Cd_In in ordered In0.25Ga0.75P0.25As0.75 (space group R3m) (substituted fraction x = 1/4) was studied in r2SCAN+rVV10 (remark: doubtful: the moment doesn't fit the electron count, so bands are partly filled on this k-mesh), where its computed largest spacing between adjacent energy levels near the Fermi level equals 0.350 eV and its computed highest occupied to lowest unoccupied eigenvalue gap equals 0.000 eV.
Va_F⁰ (site 1 of 2) in LiVF6 (space group C2/m) (32 atoms per supercell) was studied in HSEsol, where its computed largest spacing between adjacent energy levels near the Fermi level equals 2.551 eV, its computed highest occupied to lowest unoccupied eigenvalue gap equals 1.138 eV, its total spin magnetic moment of the cell equals 1 μB and its highest spin magnetic moment among all atomic sites equals 0.790 μB.
Within HSEsol, cadmium metastannate (CdSnO3) (space group R3c) is found to have a computed largest spacing between adjacent energy levels near the Fermi level of 2.400 eV and a computed highest occupied to lowest unoccupied eigenvalue gap of 2.400 eV. In the lab, CdSnO3 (Pnma) shows a band gap of 3.0 eV (powder).
Within GW (G0W0 from PBEsol), Pb_Ba (9-fold site) in Ba4Hf3O10 (space group I4/mmm) (substituted fraction x = 1/8) is found to have a computed largest spacing between adjacent energy levels near the Fermi level of 4.521 eV and a computed highest occupied to lowest unoccupied eigenvalue gap of 4.521 eV.
platinum(II) sulfide (PtS) (space group P4_2/m) was studied in DD-r2SCANH, where its computed largest spacing between adjacent energy levels near the Fermi level equals 0.877 eV and its computed highest occupied to lowest unoccupied eigenvalue gap equals 0.877 eV. Experimentally, PtS (tetragonal, B17, P42/mmc) has a band gap of 0.64 eV (polycrystal, thermal gap, p-type).
Within GW (G0W0 from r2SCAN), Sr_Ca⁰ in Na3Sr2CaSb2Bi (space group Amm2) (36 atoms per supercell) is found to have a computed largest spacing between adjacent energy levels near the Fermi level of 1.481 eV and a computed highest occupied to lowest unoccupied eigenvalue gap of 1.481 eV.
Within WC, O_F in sellaite (magnesium fluoride) (with 12.5% oxygen) (remark: doubtful) is found to have a computed largest spacing between adjacent energy levels near the Fermi level of 4.544 eV. In the lab, undoped MgF2 (P42/mnm) shows an optical gap of 11.8 eV (single crystal).
Within AM05, Zn_Li in LiCa2NTe (space group P4/mmm) (substituted fraction x = 1/6) is found to have a computed largest spacing between adjacent energy levels near the Fermi level of 0.472 eV and a computed highest occupied to lowest unoccupied eigenvalue gap of 0.000 eV.
Within PBEsol, a vanadium substitutional on Si in wurtz-stannite Cu2HgSiS4 (substituted fraction x = 1/4) (remark: doubtful) is found to have a computed largest spacing between adjacent energy levels near the Fermi level of 0.214 eV.
Within HSE06, a neutral Pt vacancy (next to 6 Se) in Sn2Pt2SSe7 (space group P1) (36-atom cell) is found to have a computed largest spacing between adjacent energy levels near the Fermi level of 1.012 eV and a computed highest occupied to lowest unoccupied eigenvalue gap of 1.012 eV.
Within DD-PBE0, calcium orthostannate (Ca2SnO4) (space group Imma) is found to have a computed largest spacing between adjacent energy levels near the Fermi level of 4.888 eV and a computed highest occupied to lowest unoccupied eigenvalue gap of 4.888 eV. As measured, Ca2SnO4 (Pbam) has a band gap of 5.05 eV.
ordered GaP0.25As0.75 (space group Pm) was studied in LDA, where its computed largest spacing between adjacent energy levels near the Fermi level equals 0.514 eV and its computed highest occupied to lowest unoccupied eigenvalue gap equals 0.514 eV. Experiment gives GaP0.25As0.75 (alloy, F-43m) a band gap of 1.72 eV (film, photoluminescence).